DFT results

[r²SCAN+rVV10] defect chalcopyrite HgGa2Se4 [I-4]: atomic volume = 25.5 Å³/atom
[r²SCAN+U+rVV10] monoclinic Cl10Mn7S2 [P2/m]: atomic volume = 21.9 Å³/atom
[GGA-PBE] tetragonal Ba3BrTe4V [I4/mcm]: atomic volume = 36.7 Å³/atom
[r²SCAN] orthorhombic NaP (sodium monophosphide) [C2221]: atomic volume = 24.2 Å³/atom [experimental value: NaP (P212121): volume = 21.60 Å³/atom (diffraction)]
[r²SCAN] LiEuSb [P63/mmc]: atomic volume = 26.4 Å³/atom
[r²SCAN] tetragonal RbBF4 (rubidium tetrafluoroborate) [P4/nbm]: atomic volume = 15.4 Å³/atom [experimental value: RbBF4 (Pnma): volume = 15.61 Å³/atom (diffraction)]
[r²SCAN] rhombohedral CeIr4Ni [R3m]: atomic volume = 16.2 Å³/atom
[r²SCAN] Heusler ErInPd2: atomic volume = 18.8 Å³/atom [experimental value: volume = 18.63 Å³/atom (diffraction)]
[r²SCAN+rVV10] tetragonal Br2GdO4Tc [I-4m2]: atomic volume = 22.4 Å³/atom
[r²SCAN] orthorhombic Al3CeZn6 [Cmmm]: atomic volume = 17.2 Å³/atom
[r²SCAN] rhombohedral F3O3TaZr [R3], NSP calculation: atomic volume = 16.1 Å³/atom
[r²SCAN+rVV10] monoclinic ClO4SSc [C2/c]: atomic volume = 15.4 Å³/atom
[r²SCAN] KUNbO6 [Pbcm]: atomic volume = 20.9 Å³/atom
[r²SCAN] cubic FeNb [Pm-3m], NSP calculation: atomic volume = 14.0 Å³/atom
[GGA-PBE] tetragonal NbSiTa2 [I-4]: atomic volume = 17.1 Å³/atom
[r²SCAN+rVV10] hexagonal CuMn3Y2 [P63/mmc]: atomic volume = 18.7 Å³/atom
[GGA-PBE] AlB2-type yttrium diboride: atomic volume = 12.1 Å³/atom [experimental value: volume = 12.12 Å³/atom (diffraction)]
[r²SCAN] rhombohedral FeS (iron(II) sulfide) [R3m]: atomic volume = 16.4 Å³/atom [experimental value: FeS (P-62c): volume = 15.09 Å³/atom (diffraction)]
[PBE0] palmierite-type strontium orthovanadate: atomic volume = 14.1 Å³/atom [experimental value: volume = 14.10 Å³/atom (diffraction)]
[GGA-PBEsol] LuUO4 [P4/mmm]: atomic volume = 12.1 Å³/atom
[r²SCAN+U] monoclinic CrF6K3 [P21/c]: atomic volume = 16.2 Å³/atom
[r²SCAN+rVV10] cubic Sb (antimony) [Im-3m]: atomic volume = 26.5 Å³/atom [experimental value: Sb (R-3m): volume = 30.21 Å³/atom (299 K, diffraction)]
[GGA-PBEsol] tetragonal Cr4Fe8Y [I4/mmm]: atomic volume = 11.8 Å³/atom
[r²SCAN+rVV10] hexagonal TlCoCl3 (thallium cobalt trichloride) [P63/mmc]: atomic volume = 23.5 Å³/atom
[GGA-PBE] orthorhombic NaTaO3 [Pnma]: atomic volume = 12.1 Å³/atom [experimental value: volume = 12.54 Å³/atom (diffraction)]
[r²SCAN] orthorhombic Na2TeO3 (sodium tellurite) [Cmc21]: atomic volume = 16.8 Å³/atom [experimental value: Na2TeO3 (P21/c): volume = 14.67 Å³/atom (diffraction)]
[r²SCAN] KPt2Te3 [R-3m]: atomic volume = 30.5 Å³/atom
[r²SCAN] monoclinic BN5Si2Zn2 [C2]: atomic volume = 9.2 Å³/atom
[r²SCANh] double perovskite MgO6Pb2Te [Fm-3m]: atomic volume = 12.6 Å³/atom [experimental value: volume = 12.79 Å³/atom (diffraction)]
[r²SCAN] cubic Cu3HfMg4O12 [Im-3]: atomic volume = 9.9 Å³/atom
[r²SCAN] trigonal F6Rb2Tc [P-3m1]: atomic volume = 16.4 Å³/atom [experimental value: volume = 16.21 Å³/atom (200 K, diffraction)]
[r²SCAN+rVV10] IrTeCl [C2/m]: atomic volume = 23.6 Å³/atom